According to DFT (PBEsol), Na$_{2}$ZnSnSeS$_{3}$ in Cm has a K$_{0}$ of 36 GPa.
In experiments on BiNbO4 (Pnna), the highest zone-centre phonon is 894 cm⁻¹ (powder, Raman scattering at room temperature). According to DFT (r2SCAN), BiNbO$_{4}$ in Cm (remark: without LO-TO splitting) has a highest phonon wavenumber at q = 0 (without LO–TO splitting) of 758 cm⁻¹.
When NiAl (Pm-3m) is measured, the volume is 11.96 Å³/atom (diffraction). According to OFR2, NiAl in P3m1 has a cell volume per atom of 12.4 A^3/atom.
At the PET-MAD-S 1.6 (machine-learned potential) level, Cd$_{4}$Zn$_{2}$Se$_{2}$TeS$_{3}$ in P1 shows a K$_{0}$ of 55 GPa.
At the DFT (PBEsol) level, TaPt2 in Cmcm shows a ΔH$_{f}$ of -0.76 eV per atom.
At the DFT (r2SCAN) level, SrCaRh$_{2}$Zn in Imm2 shows a ΔH$_{f}$ of -0.42 eV per atom.
According to DFT (r2SCAN), TaPt in P4/mmm has a ρλ perpendicular to the c-axis of 8.385 10⁻¹⁶ Ω m² and a ρλ product along [001] of 9.856 10⁻¹⁶ Ω m².
According to SOGGA, InGa$_{3}$Sb$_{3}$As in Pmm2 (+1.5% [100] uniaxial strain) has a lowest Γ-point phonon frequency excluding acoustic modes (imaginary reported as negative) of 35.01 cm⁻¹.
According to DFT (r2SCAN), Fr$_{2}$BaSrF$_{6}$ in Fm$\bar{3}$m ((111) biaxial strain, ε = +2%) has a strain-induced change in total energy of 2.815 meV atom⁻¹ and a mean biaxial stress (tension positive) of 0.956 GPa.
At the DFT (PBEsol) level, BaLaGa$_{4}$ in P6/mmm shows a cell volume per atom of 25.4 A^3/atom.
At the DFT (r2SCAN) level, LaScPt$_{2}$Zn in I$\bar{4}$m2 (remark: without LO-TO splitting) shows a highest phonon wavenumber at q = 0 (without LO–TO splitting) of 243 cm⁻¹.
At the DFT (r2SCAN) level, Rb$_{4}$SnPbAs$_{4}$ in I222 shows an orientationally averaged effective hole mass (harmonic average) of 1.235 m0, a maximum phonon frequency at Γ (simulation cell) of 213.5 cm⁻¹ and a mixing enthalpy with respect to Ibam Rb$_{2}$SnAs$_{2}$ and Ibam Rb$_{2}$PbAs$_{2}$ of 1.121 meV atom⁻¹.
According to DFT (PBEsol), α-PbO2 in Pbcn (+1.2% shear strain between [001] and [100]) has a strain-induced change in total energy of 0.299 meV atom⁻¹ and a shear stress of 0.581 GPa.
According to optB88-vdW, YAuIn$_{5}$ in P4/mmm has a cell volume per atom of 25.1 A^3/atom.
At the DFT (r2SCAN) level, InGeGaTe$_{3}$ in C2 shows a density of states within about 0.4 eV of the Fermi energy of 0.371 states/eV per atom.
At the hybrid DFT (HSE06) level, MgCu$_{2}$Zn$_{2}$O$_{5}$ in R3m (remark: doubtful: a missing or small moment may come from starting with too little spin, or none) shows a calculated band-gap energy of 0.00 eV.